How well do first-principles methods describe (C6H4S4)(C6O2I4) (P-1)?

Volume: calculated: r2SCAN+rVV10 16.61 Å³/atom; PET-MAD-S 1.6+D3(BJ) (machine-learned potential) 17.2 Å³/atom; r2SCAN+D3(BJ) 16.86 Å³/atom; HSE06+D3(BJ) 16.63 Å³/atom; vdW-DF2 18.42 Å³/atom; optPBE-vdW 17.74 Å³/atom; r2SCAN+D4 17.01 Å³/atom; rVV10 16.72 Å³/atom; r2SCAN+rVV10+SOC 16.61 Å³/atom; r2SCAN+D3(BJ)-ATM 17.05 Å³/atom; LDA 14.76 Å³/atom | expt.: 17.76 Å³/atom (300 K, diffraction)